First-principles data

crystal & space group & case & measured & functional & result \\
\hline
YRuP & #189 & ruthenium-site cobalt, 1/9 substitution & - & PBEsol & ΔE_sub 0.44 eV \\
Ir8Pt & #139 & (1 0 1) facet, 3.5 Å thick & - & HSE06 & theoretical bandgap energy 0.00 eV \\
RhCo2Ni2Al5 & P4/mmm & - & - & PBEsol+DMFT & largest long-lived d-shell local moment in the paramagnetic state 0.205 μ_B; largest instantaneous d-shell magnetic moment 1.329 μ_B; quasiparticle mass enhancement 1/Z 1.331 \\
Sr2In2O5 & - & slab model of the (100) surface, ~14 Å thick, indexed on the ordered crystal's axes, outermost Sr replaced by Ba & - & HISS & electron affinity 1.18 eV \\
Rh3Cu4 & #139 & - & - & PBEsol & DOS within ~0.2 eV of EF 0.992 states/eV per atom \\
CsAuF6 & #166 & (11-20) facet, 8.1 Å thick & - & r2SCAN & electron affinity 6.30 eV \\
Sn6AsTe3S2 & #12 & (0 1 0) facet, 6.4 Å thick & - & HSE06 & theoretical bandgap energy 0.00 eV \\
SrTaIr2Al & I-4m2 & Si substituting for Al, 1 in 5 & - & PBEsol & ΔE_sub 0.02 eV \\
Ta3Nb4Mn & #123 & - & - & r2SCAN+rVV10 & DOS within ~0.2 eV of EF 1.029 states/eV per atom \\
ZrS2 & #227 & (0 0 1) facet, 7.7 Å thick & - & HISS & theoretical lowest direct band-gap energy E_dir 1.847 eV \\
VPd2Au2 & #139 & (1 1 0) facet, 7.8 Å thick & - & optB88-vdW & DOS within ~0.2 eV of EF 0.728 states/eV per atom \\
Hf4Ti3C3N4 & #160 & - & - & PBEsol & incompressibility 267 GPa \\
TaMnFeSn & F-43m & - & - & r2SCAN & formation energy from the elements 0.07 eV atom⁻¹ \\
La2Ni4SbAs3 & #115 & antimony-site gallium, 1/4 substitution & - & PBEsol & DOS within ~0.4 eV of EF 0.551 states/eV per atom \\
Ti2Co3Ir & #31 & - & - & PBEsol & average distance d_avg from Co to the 12 nearest atoms 2.579 angstrom \\
CsAgCl2 & Cmcm & (001) surface, 8.3 Å film & bulk CsAgCl2 (Cmcm): optical gap 4.17 eV (powder, UV-vis spectrum) & LDA & theoretical bandgap energy 2.56 eV \\